With HSE06, we obtain for Mg2Hg2ZnS5 (space group R3m) a lowest optical phonon at the zone centre (negative if imaginary) of 24.27 cm⁻¹.
Calculations on InAl$_{3}$Sb$_{2}$P$_{2}$ (space group P3m1) (uniaxial strain ∥ [1-100]: +0.5%) with r2SCAN yield a lowest optical phonon at the zone centre (negative if imaginary) of 42.51 cm⁻¹.
Calculations on the strontium palladium bismuth oxide SrPdBi$_{2}$O$_{6}$ (space group R3) with SevenNet-l3i5 (machine-learned potential) yield a lowest optical phonon at the zone centre (negative if imaginary) of 84.61 cm⁻¹.
With PET-OMat-S (machine-learned potential), we obtain for the Ni-Cu-Ga compound NiCu$_{3}$Ga$_{2}$ (space group P-3m1) a lowest optical phonon at the zone centre (negative if imaginary) of 45.80 cm⁻¹.
Calculations on cuprite (cuprous oxide) (uniaxial strain ∥ [111]: +0.75%) with r2SCAN yield a lowest optical phonon at the zone centre (negative if imaginary) of 71.65 cm⁻¹.
Calculations on the lead zinc selenide PbZnSe$_{2}$ (space group I-42d) with PET-OMAD-S (machine-learned potential) (remark: doubtful: it relaxed to a cell whose proportions differ from the given one's by over 8%) yield a lowest optical phonon at the zone centre (negative if imaginary) of 40.46 cm⁻¹.
With PBEsol, we obtain for the Co-Pt-Cu compound CoPtCu$_{10}$ (space group C2/m) a lowest optical phonon at the zone centre (negative if imaginary) of 97.74 cm⁻¹.
With PBEsol, we obtain for the niobium nickel silicide NbNi$_{2}$Si$_{2}$ (space group P4/mbm) a lowest optical phonon at the zone centre (negative if imaginary) of 77.32 cm⁻¹, a resistivity from phonons at 300 K (in the basal plane) of 48.05 μΩ cm, a resistivity from phonons at 300 K (along c) of 19.20 μΩ cm, an electron-phonon coupling constant λ of 0.619 and an electrons' mean free path at 300 K of 4.295 nm.
With r2SCAN, we obtain for In$_{3}$AlSb$_{2}$As$_{2}$ (space group R3m) (ε$_{biax}$ = +2.4% in the (0001) plane, all other strains zero) a lowest optical phonon at the zone centre (negative if imaginary) of 32.19 cm⁻¹.
Calculations on the indium lanthanum telluride InLaTe$_{2}$ (space group R3m) with vdW-DF2 yield a lowest optical phonon at the zone centre (negative if imaginary) of 42.45 cm⁻¹.
Calculations on NaGeO6I (space group P312) (-2% biaxial strain in the (0001) plane) with PBEsol yield a lowest optical phonon at the zone centre (negative if imaginary) of 151.5 cm⁻¹.
Calculations on YAlSbAsO$_{8}$ (space group I-4m2) with PBEsol yield a lowest optical phonon at the zone centre (negative if imaginary) of -211.2 cm⁻¹, a mean electronic relative permittivity of 4.191, a long-wavelength refractive index (mean over directions) of 2.047 and a birefringence (extraordinary less ordinary index) of 0.190.
Calculations on In$_{2}$Ga$_{2}$As$_{3}$Sb (space group P3m1) (under biaxial strain of +1% in the (0001) plane) with PBEsol yield a lowest optical phonon at the zone centre (negative if imaginary) of 28.26 cm⁻¹.
Calculations on the scandium indium nitride Sc$_{3}$InN$_{4}$ (space group Pm-3m) (pressurized to 3 GPa) with r2SCAN yield a lowest optical phonon at the zone centre (negative if imaginary) of 167.5 cm⁻¹, a mean lattice thermal conductivity at 300 K of 23.17 W/(m K) and a mean lattice thermal conductivity at 300 K with a single isotope of each element of 23.20 W/(m K).
With PET-OMat-S (machine-learned potential), we obtain for the Mg-Pt-Ga compound MgPt$_{2}$Ga (space group I4/mmm) a lowest optical phonon at the zone centre (negative if imaginary) of 61.99 cm⁻¹.
With PBEsol, we obtain for BaCu4As2 (space group Cmmm) (+1.2% biaxial strain in the (100) plane) a lowest optical phonon at the zone centre (negative if imaginary) of 28.60 cm⁻¹.
With EAM (force field), we obtain for TiFe2Co2Au (space group Imm2) (-1% biaxial strain in the (001) plane) a lowest optical phonon at the zone centre (negative if imaginary) of 61.18 cm⁻¹.
With r2SCAN, we obtain for the Nb-Ni compound NbNi$_{3}$ (space group Pmmn) (uniaxial strain ∥ [010]: +2%) a lowest optical phonon at the zone centre (negative if imaginary) of 143.5 cm⁻¹.
With PET-MAD-S 1.6+D3(BJ) (machine-learned potential), we obtain for GaBr2I (space group P-1) (at 6 GPa) a lowest optical phonon at the zone centre (negative if imaginary) of 48.66 cm⁻¹.
With r2SCAN, we obtain for CoPS (cobalt phosphosulfide) (space group Pmn2$_{1}$) (uniaxial strain ∥ [100]: +2%) a lowest optical phonon at the zone centre (negative if imaginary) of 202.2 cm⁻¹.
Calculations on Zn2HgSe2Te (space group Cm) with Stillinger-Weber (force field) yield a lowest optical phonon at the zone centre (negative if imaginary) of 45.71 cm⁻¹.
Calculations on the Nb-Ir-Pt compound Nb$_{2}$IrPt$_{5}$ (space group I4/mmm) (uniaxial strain ∥ [100]: -2%) with r2SCAN yield a lowest optical phonon at the zone centre (negative if imaginary) of 60.77 cm⁻¹.
With PBEsol, we obtain for ZrGe$_{2}$O$_{6}$ (space group P-31m) (+6.75% shear deformation between [11-20] and [0001]) a lowest optical phonon at the zone centre (negative if imaginary) of 149.0 cm⁻¹, a mean electronic relative permittivity of 4.723 and a long-wavelength refractive index (mean over directions) of 2.173.
Calculations on the magnesium rhodium platinum boride MgRh$_{2}$PtB (space group P4/mmm) with AM05 yield a lowest optical phonon at the zone centre (negative if imaginary) of 95.98 cm⁻¹.
With PET-MAD-S 1.6 (machine-learned potential), we obtain for Ti$_{2}$MoC$_{2}$Si (space group P-6m2) a lowest optical phonon at the zone centre (negative if imaginary) of 79.58 cm⁻¹.
Calculations on the tantalum tungsten molybdenum carbide Ta$_{2}$WMoC$_{4}$ (space group Pmm2) with PBEsol yield a lowest optical phonon at the zone centre (negative if imaginary) of 92.45 cm⁻¹, an electron-phonon coupling constant λ of 0.963 and an electrons' mean free path at 300 K of 2.771 nm.
With PBEsol, we obtain for InTaO$_{4}$ (indium tantalate) (space group Cmmm) (uniaxial strain ∥ [100]: +1%) a lowest optical phonon at the zone centre (negative if imaginary) of 65.25 cm⁻¹, a mean lattice thermal conductivity at 300 K of 16.54 W/(m K) and a mean lattice thermal conductivity at 300 K with a single isotope of each element of 16.56 W/(m K).
Calculations on the V-Ni compound V$_{5}$Ni (space group Cmmm) (pressurized to 6 GPa) with MEAM (force field) yield a lowest optical phonon at the zone centre (negative if imaginary) of 124.2 cm⁻¹.
Calculations on the Ru-Al compound Ru$_{2}$Al$_{3}$ (space group I4/mmm) with PBEsol yield a lowest optical phonon at the zone centre (negative if imaginary) of 145.3 cm⁻¹, a resistivity from phonons at 300 K (in the basal plane) of 6.744 μΩ cm, a resistivity from phonons at 300 K (along c) of 22.31 μΩ cm, an electron-phonon coupling constant λ of 0.167 and an electrons' mean free path at 300 K of 21.28 nm.
Calculations on Ti3P4 (space group Pnma) with r2SCAN yield a lowest optical phonon at the zone centre (negative if imaginary) of 61.10 cm⁻¹.
With r2SCAN, we obtain for Mg$_{2}$Sc$_{2}$MoWO$_{8}$ (space group C2/m) (pressurized to 5 GPa) (remark: not the ground state) a lowest optical phonon at the zone centre (negative if imaginary) of -284.0 cm⁻¹.
Measurements on GeO2 (P42/mnm) find an electronic permittivity of 4.1 (in the basal plane). Measurements on GeO2 (amorphous) find a refractive index of 1.61 (at 587.1 nm). Measurements on GeO2 (hexagonal, P3121) find a size of the birefringence of 0.04. With r2SCAN, we obtain for alpha-cristobalite germanium dioxide (space group P4$_{1}$2$_{1}$2) a lowest optical phonon at the zone centre (negative if imaginary) of 71.53 cm⁻¹, a mean electronic relative permittivity of 2.777, a long-wavelength refractive index (mean over directions) of 1.666 and a birefringence (extraordinary less ordinary index) of -0.005.